Crystal, Space group, Theory, Remark, Highest zone-center phonon frequency [cm-1], experimental value
Li2AlCl5, P21, r2SCAN+rVV10, without LO-TO splitting, 527, -
β-diarsenic tritelluride, -, r2SCAN+rVV10, without LO-TO splitting, 206, "highest zone-centre phonon 198.3 cm⁻¹ (powder, 295 K, Raman scattering)"
Pb₂PoTe, "P4/mmm, #123", r2SCAN+rVV10, without LO-TO splitting, 71, -
Zn3BeTe4, I-42m, r2SCAN+rVV10, without LO-TO splitting, 437, -
TiO₂ (titanium(IV) oxide), "P2/m, #10", r2SCAN, without LO-TO splitting, 876, "TiO2 (rutile, P42/mnm): highest zone-centre phonon 826 cm⁻¹ (B2g, highest Raman-active mode)"
B-ditantalum pentoxide, "C2/c, #15", HSE06, without LO-TO splitting, 976, -
LaTaON2, I212121, r2SCAN, without LO-TO splitting, 959, -
BaCuF₄, "Cmc2₁, #36", PBEsol+U, without LO-TO splitting, 531, -
LaAlO₃ (lanthanum aluminium oxide), "I4/mcm, #140", r2SCAN, without LO-TO splitting, 769, -
LiTlSe, "P4/nmm, #129", LDA, without LO-TO splitting, 383, -
KNa₃(SO₄)₂, "P-3m1, #164", r2SCAN+rVV10, without LO-TO splitting, 1210, -
Bi₂O₂(C₄O₄), "C2/m, #12", r2SCAN+rVV10, without LO-TO splitting, 1813, -
KN₃ (potassium azide), "C2/m, #12", r2SCAN+rVV10, without LO-TO splitting, 2143, KN3 (I4/mcm): highest zone-centre phonon 2002 cm⁻¹ (infrared)
Li₂CdF₄, "C2/m, #12", r2SCAN, without LO-TO splitting, 532, -
B3 lithium chloride, -, r2SCAN+rVV10, without LO-TO splitting, 338, "LiCl (Fm-3m): highest zone-centre phonon 201 cm⁻¹ (film, far-infrared transmission)"
Rb2TlCl3, P-3m1, r2SCAN+rVV10, without LO-TO splitting, 145, -